Simulation summary

GFN1-xTB (tight binding) gives Pb4SnSe5 [I4/mmm] (+0.8% uniaxial strain along [001]) a volume of 25.4 Å³ per atom. LDA gives cubic Mn [Im-3m, cubic] (remark: not the ground state; doubtful) a volume of 10.1 Å³ per atom. Experiment gives Mn (I-43m) a volume of 12.20 Å³/atom (diffraction). SevenNet-0 (machine-learned potential) predicts that trigonal Ba<sub>3</sub>CdSb<sub>2</sub>O<sub>9</sub> [P-3m1, trigonal] has a volume of 15.0 Å³ per atom. PBEsol gives hexagonal NaLiTe<sub>2</sub> [P6<sub>3</sub>/mmc, hexagonal] a volume of 27.4 Å³ per atom. PET-MAD-S 1.6 (machine-learned potential) predicts that tetragonal Cd<sub>2</sub>SeTe [P-4m2, tetragonal] has a volume of 32.0 Å³ per atom. PBEsol predicts that trigonal WMoN<sub>2</sub> [P-3m1, trigonal] has a volume of 9.9 Å³ per atom. PBE gives Ga3Al2Sb5 [R3m] a volume of 30.1 Å³ per atom. PET-MAD-S 1.6+D3(BJ) (machine-learned potential) predicts that WMo3S4Se4 [P3m1] (+1.5% uniaxial strain along [11-20]) has a volume of 19.4 Å³ per atom.